## TaO2 (I41/amd), (110) surface, 4.3 Å film
PBEsol results
work function: 3.4 eV

## rhombohedral Sn2TiSe6 (R-3, No. 148), 2D sheet, 2 layers thick
LDA results
work function: 6.1 eV

## NbW2S5Se (Cm), sheet, 2 layers
rev-vdW-DF2 results
remark: doubtful
work function: 6.0 eV

## tetragonal Co2Fe (001) surface (I4/mmm, No. 139), film 10.6 angstroms in thickness
PBEsol results
work function: 4.7 eV

## orthorhombic MoW3 (010) surface (Cmmm, No. 65), film 6.7 angstroms in thickness
PBEsol results
work function: 4.9 eV

## tetragonal Ni4W (110) surface (I4/m, No. 87), film 12.0 angstroms in thickness
PBEsol results
work function: 4.6 eV

## tetragonal CuSr2O4 (001) surface (I4/mmm, No. 139), film 12.2 angstroms in thickness
PBEsol results
work function: 3.8 eV

## monoclinic ReMoS4 (C2/m, No. 12), 2D sheet, 3 layers thick
r2SCAN+D3(BJ)-ATM results
work function: 4.6 eV

## CrB-type CaSi (001) surface, film 7.7 angstroms in thickness
LDA results
work function: 3.7 eV

## Zr2GeSi3 (C2/m), (001) surface, 22.3 Å film
LDA results
work function: 4.2 eV

## TiSi2-type TiGe2 (001) surface, film 11.0 angstroms in thickness
LDA results
work function: 4.4 eV

## Pt5NiGe3Si (Amm2), (010) surface, 6.9 Å film
PBE results
work function: 4.9 eV

## MnP-type ZrTe (100) surface, film 11.1 angstroms in thickness
rVV10 results
work function: 4.8 eV

## SnAg3, (100)-cut slab, t ≈ 7 Å, outermost Ag atoms replaced with Pd
PBE results
remark: doubtful
work function: 4.5 eV

## rhombohedral NiClI (R3m, No. 160), 2D sheet, 2 layers thick
LDA results
remark: doubtful
work function: 4.8 eV

## orthorhombic SnCu2Ag (001) surface (Cmcm, No. 63), film 8.8 angstroms in thickness
PBEsol results
work function: 4.6 eV

## hexagonal TiS (11-20) surface (P-6m2, No. 187), film 11.2 angstroms in thickness
LDA results
work function: 3.9 eV

## TaAs (I41md), (110) surface, 4.9 Å film
PBE results
work function: 4.6 eV

## B33 NiHf (001) surface (Cmcm, No. 63), film 8.0 angstroms in thickness
PBEsol results
work function: 4.1 eV

## body-centered cubic Nb (311) surface, film 4.0 angstroms in thickness
PW91 results
work function: 3.9 eV
observed: work function = 4.29 eV ((311) face)

## NiSi, (001) film, about 8 Å thick, with Ge for the outermost Si
PBEsol results
work function: 4.6 eV

## tetragonal TiGeSb (100) surface (P4/nmm, No. 129), film 5.5 angstroms in thickness
PBEsol results
work function: 4.3 eV

## monoclinic Cu5Ni2 (100) surface (C2/m, No. 12), film 8.2 angstroms in thickness
PBEsol results
work function: 4.7 eV

## orthorhombic GaPd2Sb (100) surface (Pmn2_1, No. 31), film 3.7 angstroms in thickness
PBEsol results
work function: 4.5 eV

## beta-tin Si (I41/amd), (001) surface, 7.9 Å film
LDA results
work function: 4.6 eV
observed: Si (Fd-3m): work function = 4.85 eV (single crystal, (001) face, 2x1 reconstructed clean surface)

## cubic CdMg3 (111) surface (Pm-3m, No. 221), film 5.1 angstroms in thickness
PBEsol results
work function: 3.9 eV

## AgCuAl2 (P-6m2), (11-20) surface, 4.3 Å film
r2SCAN+SOC results
work function: 4.4 eV

## Pt2GeSi, (100)-cut slab, approximately 10 Å in thickness, {110}-oriented with respect to the parent tetragonal axes
r2SCAN+rVV10 results
remark: doubtful
work function: 4.9 eV

## hcp Hf (10-10) surface (P6_3/mmc, No. 194), film 5.5 angstroms in thickness
rev-vdW-DF2 results
work function: 4.2 eV
observed: Hf (P63/mmc): work function = 3.53 eV (Richardson plot, bulk metal, thermionic emission)

## WPBr (R3m), sheet, 3 layers
r2SCAN results
remark: doubtful
work function: 5.8 eV

## trigonal Ge4SiC3 (11-20) surface (P3m1, No. 156), film 6.7 angstroms in thickness
PBE results
work function: 4.5 eV

## IrPt (Pmmn), (010) surface, 9.6 Å film
r2SCAN results
work function: 5.7 eV